Computed values

crystal, space group, case, method, remark, E_vac − EF [eV], experiment
As2 Rb3, C2/c, "(1 1 0) surface plane, 6.3 Å thick layer", PBEsol, -, 1.8, -
RhPt2Ni2Al5, P4/mmm, "(110) surface, 4.2 Å film", r2SCAN, -, 4.9, -
Nb2Co3Al, P63/mmc, "(10-10) surface, 12.6 Å film", r2SCAN, -, 4.3, -
Al2 Ge1 La8, C2/m, "(0 1 0) surface plane, 7.8 Å thick layer", PBEsol, -, 3.2, -
Mg2 Pd1 Y1, Cmcm, "(0 0 1) surface plane, 16.5 Å thick layer", mBEEF, -, 3.4, -
zirconium carbosulfide MAX phase, P6₃/mmc, "(11-20) surface plane, 5.1 Å thick layer", PBEsol, -, 3.4, -
Ge2 La1 Pd1 Si1, -, "(100) thin film, around 11 Å in thickness, indices relative to the ordered structure's axes, outermost La exchanged for Y", vdW-DF2, -, 4.4, -
Pd1 Ta2, P4/nmm, "(0 0 1) surface plane, 9.3 Å thick layer", rVV10, -, 4.5, -
Hf4ZrC5, I4/m, "(110) surface, 15.5 Å film", PBEsol, -, 3.8, -
F3 Ir2 O2, C2/c, "(0 0 1) surface plane, 10.8 Å thick layer", r2SCAN, -, 6.0, -
Ni2Se3S, -, "neutral S vacancy in a sheet, 36-atom cell", r2SCAN, doubtful, 5.4, -
Cu3 Pd2 Y2, C2/m, "(1 0 0) surface plane, 8.9 Å thick layer", r2SCAN, -, 3.3, -
Mg1 Sb2 Zr1, P-3m1, "(10-10) surface plane, 7.1 Å thick layer", MS-B86bl, -, 4.5, -
Cu1 Pd8, I4/mmm, "(1 1 0) surface plane, 5.8 Å thick layer", HSE06, -, 5.1, -
Ca2 Pd3, -, "(110) thin film, roughly 9 Å in thickness, outermost Ca sites occupied by La", r2SCAN, -, 3.3, -
Ba1 Ge2 In4, P4₂/mnm, "(0 0 1) surface plane, 11.2 Å thick layer", HSE06, -, 3.8, -
Zr (zirconium), Fm-3m, "(1 1 0) surface plane, 4.7 Å thick layer", r2SCAN, -, 3.2, "Zr (phase not stated): work function = 4.12 eV (thermal work function, thermionic)"
Ag2 Ba1 Ge2, I4/mmm, "(1 0 0) surface plane, 9.1 Å thick layer", PBEsol+D3(BJ), -, 3.7, -
Au1 Bi1 Sn2, R-3m, "(11-20) surface plane, 6.4 Å thick layer", PBEsol, -, 4.2, -
simple hexagonal graphite (carbon), -, "ultrathin sheet, layer count 1", PBEsol, doubtful, 4.3, "C (bilayer graphene on H-terminated SiC, P63/mmc): work function = 4.92 eV (few layers, 2 layers, frequency-modulated Kelvin probe force microscopy)"
Pt1 Rh8, -, "(110) thin film, around 11 Å thick, {100} surface in the parent cubic setting, substitutional Co on the outermost Rh sites", r2SCAN, -, 4.2, -
Au1 In1 Pd1 Y1, F-43m, "(1 1 0) surface plane, 4.8 Å thick layer", vdW-DF3-opt2, -, 3.9, -
Ru1 Ta5 W4, -, "(110) thin film, roughly 9 Å in thickness, outermost Ru sites occupied by Co", PBEsol, -, 4.8, -
Na1 S2 Zr1, R-3m, "(11-20) surface plane, 9.1 Å thick layer", LDA, -, 3.5, -
Ir3 Sn4, R-3m, "(10-11) surface plane, 7.1 Å thick layer", HSE06, -, 4.3, -
MgMnAu2, -, "(110) film, about 9 Å thick", HSE06, -, 4.1, -
SrCa4Mg, P4/mmm, "(110) surface, 8.5 Å film", PBEsol, -, 2.8, -
Au1 Ca1 Ga1, -, "(100) thin film, thickness ≈ 8 Å, indices referred to the ordered cell", HSE06, -, 2.9, -
Mg2 Pd1 Sn2, I4₁/amd, "(1 0 1) surface plane, 9.1 Å thick layer", LDA, -, 4.0, -
Al7 Co2 Fe2, C2/m, "(0 1 0) surface plane, 3.7 Å thick layer", MS1, doubtful, 4.3, -
In5 Ni1 Pd4, P4/mmm, "(1 1 0) surface plane, 6.8 Å thick layer", LDA, -, 4.6, -
Ag1 Sb1 Se3, C2/m, "(1 0 0) surface plane, 20.4 Å thick layer", LDA, -, 5.5, -